With r2SCAN meta-GGA, we obtain for a sheet of CaTlBr3 [P21/m] (1 layer) a computed minimum direct band gap of 4.410 eV. With rVV10, we obtain for a 2D sheet of CaFAt [P4/nmm] (1 layer) a computed minimum direct band gap of 3.328 eV. With TASK, we obtain for a 2D sheet of Y2CBr2 [R-3m] (3 layers) a computed minimum direct band gap of 1.726 eV. With HSE06 hybrid DFT, we obtain for In3GaAlSb5 (indium gallium aluminum antimonide) [Imm2] a computed minimum direct band gap of 0.613 eV. Measurements on bulk LaBS3 (Pna21) find a band gap of 3.18 eV. Calculations on a (100) slab of LaBS3 [P21/m] (5.0 Å film) with HISS yield a computed minimum direct band gap of 3.217 eV. Calculations on Sn5S6 (tin sulfide) [C2/m] with HSE06 hybrid DFT yield a computed minimum direct band gap of 1.071 eV. Calculations on the (100) surface of CdSn4Se5 [I4/m] (18.6 Å film) with HSE06 hybrid DFT (remark: doubtful: the cells may differ in a second way, such as a distortion that only some of them made, so their differences needn't come from the stated change) yield a computed minimum direct band gap of 1.314 eV. With r2SCAN+D3(BJ)-ATM, we obtain for SnAu2F8 [P-1] a computed minimum direct band gap of 1.974 eV. With HISS, we obtain for the (010) surface of RbNa2Bi [Pmmn] (10.8 Å film) a computed minimum direct band gap of 0.711 eV. Calculations on Cs2Zn2STe2 [C2/m] with r2SCAN+rVV10+SOC yield a computed minimum direct band gap of 1.951 eV. With OFR2, we obtain for a (111) slab of Ba2OsH6 (barium osmium hydride) [Fm-3m] (13.8 Å film) a computed minimum direct band gap of 1.841 eV. Calculations on a 2D sheet of InGa5Te4S2 [Cm] (2 layers) with HSE06+D3(BJ) yield a computed minimum direct band gap of 2.018 eV and a hole effective mass mh* harmonically averaged over directions of 1.504 m_e.